Formula; Symmetry; System; Method; Result; measured
InBi2O4Br; No. 123; -; LDA; calculated E_g^dir 1.984 eV; -
TlInSeCl6; I-4; on the lattice of TlInSeBr6; GW (G0W0 from HSE06); calculated E_g^dir 4.762 eV; -
In2Ga2AlAs5; I-4m2; +0.8% biaxial strain in the (001) plane; r²SCANh+SOC; "calculated E_g^dir 1.116 eV; strain energy 1.034 meV atom⁻¹; half-trace of the in-plane stress tensor (compression negative) 0.829 GPa"; -
KZrPO5; C2/c; on the lattice of AgZrPO5; HSE06; calculated E_g^dir 5.711 eV; -
Li2ZrI6; No. 148; -; r²SCAN+D3(BJ); calculated E_g^dir 2.086 eV; -
HfO2; No. 31; +3.38% shear strain between [100] and [010]; TM; calculated E_g^dir 4.008 eV; unstrained HfO2 (monoclinic, P21/c): smallest direct gap 5.61 eV (powder, 300 K, diffuse reflectance)
Mg3HgTe4; No. 215; -; PBEsol; calculated E_g^dir 1.155 eV; -
CdZn3Se3Te; No. 160; -; DSH; calculated E_g^dir 1.991 eV; -